Simulation summary

formula & symmetry & system & theory & remark & result & expt. \\
\hline
Li3 O4 P1 & P-43m, cubic & - & MS0 & - & calculated direct gap E$_{g}$,dir 7.369 eV & Li3 O4 P1 (Pnma): optical gap = 8.37 eV (single crystal, 78 K, optical absorption edge at K = 100 cm-1) \\
Co1 Ru5 Ta2 & P4/mmm, tetragonal & -1.5% biaxial strain in the (100) plane & PET-OMat-S (machine-learned potential) & - & energy relative to the unstrained structure 6.313 meV per atom; average in-plane stress (σ$_{xx}$ + σ$_{yy}$)/2 (tensile > 0) -4.751 GPa & - \\
Al3 Co1 Ni2 Ru2 & R3m, rhombohedral & +3% uniaxial strain along [1-100], other dimensions held & HSEsol & doubtful: the cells may be in different spin or electronic states, so their differences needn't come from the stated change & N(E) within ~0.2 eV of E$_{F}$ 0.254 states/eV per atom; spin polarization around the Fermi energy -8.68 %; largest single-site spin moment (m$_{max}$) 2.373 Bohr magnetons & - \\
Ga1 Mn1 Rh2 & P4/mmm, tetragonal & - & WC & - & N(E) within ~0.2 eV of E$_{F}$ 0.485 states/eV per atom; spin polarization around the Fermi energy 65.71 %; largest single-site spin moment (m$_{max}$) 3.350 Bohr magnetons; magnetocrystalline anisotropy energy (positive for an easy axis) 0.054 meV per atom; E$_{MCA}$/V (easy axis positive) 0.653 MJ/m³; orbital moment of the most magnetic element 0.038 Bohr magnetons & - \\
Mo2 S2 Se4 Ti1 & P3m1, trigonal & -3% uniaxial strain along [1-100], other dimensions held & rev-vdW-DF2 & - & calculated band gap 0.00 eV & - \\
S7 Sn3 Te1 Zr1 & Pm, monoclinic & - & HSE06+D3(BJ) & - & calculated band gap 0.00 eV & - \\
Co4Cu3Ni & Immm & - & r2SCAN & - & cell volume per atom 11.1 Å³ per atom & - \\
rocksalt SnTe & - & - & LDA & - & ΔH$_{f}$ -0.25 eV per atom & formation enthalpy = -60.7 kJ/mol (298 K) \\
O9 Pb3 Sr1 Ta2 & P-3m1, trigonal & - & evGW@r²SCAN & - & calculated band gap 3.57 eV & - \\
Zr2WAl & P4/mmm & on the lattice of Ti2WAl & r2SCAN & - & mean nearest-neighbor separation 2.754 Å; mean Zr-site bond distance (CN = 14) 2.942 Å & - \\
Zr5Bi & Cmmm & - & PBEsol & - & N(E) within ~0.2 eV of E$_{F}$ 1.122 states/eV per atom; G$_{Hill}$ 25.06 GPa; Young's modulus (Voigt–Reuss–Hill average) 69.32 GPa; ν$_{VRH}$ 0.383; isotropic aggregate V$_{P}$ 4.013 km/s; aggregate shear-wave velocity V$_{S}$ 1.746 km/s & - \\
C5 Sn4 & C2/m, monoclinic & on the lattice of Sn4N5 & HSE06 & - & calculated band gap 0.00 eV & - \\
ordered TaCoGe$_{0.5}$Si$_{0.5}$ & Pmc2$_{1}$, orthorhombic & - & r²SCAN+rVV10 & - & N(E) within ~0.4 eV of E$_{F}$ 0.420 states/eV per atom & - \\
Ge1 Hf1 Ru1 & Ima2, orthorhombic & - & PET-OMat-S (machine-learned potential) & without LO-TO splitting & highest-frequency Γ mode without LO–TO splitting 282 cm^-1 & - \\
A15 Nb$_{3}$Ge & Pm-3n, cubic & -1.5% biaxial strain in the (111) plane, other dimensions held & PBEsol & - & calculated band gap 0.00 eV & unstrained Nb3Ge (Pm-3n): band gap = 0 eV (a metal, no gap) \\
ordered ScHf$_{0.5}$Zr$_{1.5}$Al$_{3}$ & Imm2, orthorhombic & Imm2 order with 67% unlike pairs & PBEsol & doubtful: it relaxed to a cell whose proportions differ from the given one's by over 8% & N(E) within ~0.4 eV of E$_{F}$ 0.759 states/eV per atom; relative energy taking the Imm2 atomic ordering with 33% unlike-species pairs as zero -5.447 meV per atom & - \\
Nb2 Re1 S8 Zr1 & P3m1, trigonal & - & GFN1-xTB (tight binding) & doubtful: it relaxed to a cell whose proportions differ from the given one's by over 8% & cell volume per atom 18.0 Å³ per atom & - \\
As3 In4 N1 & P3m1, trigonal & +3% uniaxial strain along [0001], other dimensions held & r2SCAN & - & N(E) within ~0.2 eV of E$_{F}$ 0.095 states/eV per atom; energy relative to the unstrained structure 8.897 meV per atom; uniaxial stress (tension positive) 3.677 GPa & - \\
O3 Ru1 Sr1 & I4/mcm, tetragonal & - & r2SCAN & - & cell volume per atom 12.2 Å³ per atom & O3 Ru1 Sr1 (Pnma): volume = 12.08 Å³/atom (diffraction) \\
In4Pb & P-3m1 & - & r2SCAN & - & N(E) within ~0.2 eV of E$_{F}$ 0.435 states/eV per atom & - \\
MgCdSSe & R3m & - & HSE06 & - & length of lattice vector a 4.181 Å; lattice parameter c 40.94 Å; D$_{calc}$ 3.983 g cm⁻³; mean nearest-neighbor separation 2.529 Å; d$_{min}$(Mg–first shell) 2.448 Å; d$_{max}$ from Mg to its first coordination shell 2.575 Å & - \\
Ga2PAs & Cm & +3% biaxial strain in the (010) plane & GFN1-xTB (tight binding) & - & cell volume per atom 24.2 Å³ per atom & - \\
Mg4 Mn1 S1 Te4 & I-4, tetragonal & - & PET-OMat-S (machine-learned potential) & - & bulk modulus 38 GPa & - \\
RhCo7 & P-6m2 & - & r2SCAN & - & cell volume per atom 11.2 Å³ per atom & - \\
C6H8N10O10 & P-1 & - & r²SCAN+D3(BJ) & doubtful: the cell isn't fully relaxed & cell volume per atom 9.9 Å³ per atom & volume = 10.11 Å³/atom (173 K, diffraction) \\
Ag1 Ga1 S2 & P3m1, trigonal & +3% uniaxial strain along [11-20], other dimensions held & HSE06 & - & calculated band gap 1.51 eV & unstrained Ag1 Ga1 S2 (I-42d): band gap = 2.58 eV \\
BeSe2 & Pnnm & - & CAM-B3LYP & - & calculated band gap 4.05 eV & - \\
Ag2 O2 Pd1 & Immm, orthorhombic & +2% biaxial strain in the (010) plane, other dimensions held & HSE06 & - & calculated direct gap E$_{g}$,dir 2.237 eV & - \\
Fe2 Mo1 & P6$_{3}$/mmc, hexagonal & -0.75% biaxial strain in the (11-20) plane & MACE-MPA-0 (machine-learned potential) & - & cell volume per atom 12.1 Å³ per atom & - \\
C6H4S4 & P21/c & at 4.5 GPa & HSE06+D3(BJ) & - & calculated band gap 1.75 eV & - \\
ordered EuS$_{0.5}$Te$_{0.5}$ & P4/mmm, tetragonal & - & PBEsol & - & mean Fermi speed 0.582 10⁵ m/s; spin polarization around the Fermi energy 94.64 %; largest single-site spin moment (m$_{max}$) 6.581 Bohr magnetons & - \\
Pt1 S1 Se1 & P3m1, trigonal & -0.5% uniaxial strain along [11-20] & r²SCAN+D3(BJ) & - & mean transverse normal strain 0.275 % & - \\